With GW (G0W0 from r²SCAN), we obtain for tetragonal GaAgGeSe4 (I-4) a computed band gap of 2.46 eV. Experimentally, Ag0.5Ga0.5Ge0.5Se2 (alloy, I-42d) has a band gap of 2.01 eV (UV-Vis diffuse reflectance).
With DFT (PBEsol), we obtain for NiHgIn4 (Cmmm) a computed band gap of 0.00 eV.
Calculations on triclinic CsAsCl6 (P1) with HSE06 hybrid DFT yield a computed band gap of 3.79 eV.
With DD-r²SCANH with spin-orbit coupling, we obtain for tetragonal ZrNa6O5 (I4mm) a computed band gap of 5.93 eV.
With r2SCAN meta-GGA, we obtain for hexagonal lithium peroxide (Li2O2) (P-6m2) a computed band gap of 2.35 eV. In the lab, Li2O2 (P63/mmc) shows an optical gap of 3.0 eV (powder, 295 K, UV/Vis diffuse reflectance).
Calculations on monoclinic Ti6Cs2O13 (C2/m) with HSE06 hybrid DFT yield a computed band gap of 4.22 eV.
With HSE06 hybrid DFT, we obtain for rhombohedral cesium lead fluoride (CsPbF3) (R3c) a computed band gap of 4.76 eV.
Calculations on rhombohedral sodium trifluorostannate (NaSnF3) (R3c) with r2SCAN meta-GGA yield a computed band gap of 4.48 eV.
Calculations on CsNb2O5F (Cc) with DD-r²SCANH with spin-orbit coupling yield a computed band gap of 5.04 eV.
Calculations on CaCuTeF (P4/nmm) with an optimally tuned hybrid with spin-orbit coupling yield a computed band gap of 2.99 eV.
Calculations on tetragonal silver gallium selenide (AgGaSe2) (P-4m2) with HSE06 hybrid DFT yield a computed band gap of 0.89 eV. When AgGaSe2 (chalcopyrite, I-42d) is measured, the band gap is 1.74 eV (direct).
With HSE06 hybrid DFT, we obtain for orthorhombic Sn2Tc5ReAs12 (Fmm2) a computed band gap of 1.11 eV.
Calculations on monoclinic molybdenum disulfide (MoS2) (C2/m) with HSE06 hybrid DFT yield a computed band gap of 0.00 eV.
Calculations on orthorhombic ZrAsBr (Pmmn) with HSE06 hybrid DFT yield a computed band gap of 0.52 eV.
With HSE06 hybrid DFT, we obtain for Ca2PdTiO6 (P21/m) a computed band gap of 2.04 eV.
Calculations on rhombohedral KInS2O8 (R-3) with HSE06 hybrid DFT yield a computed band gap of 6.24 eV.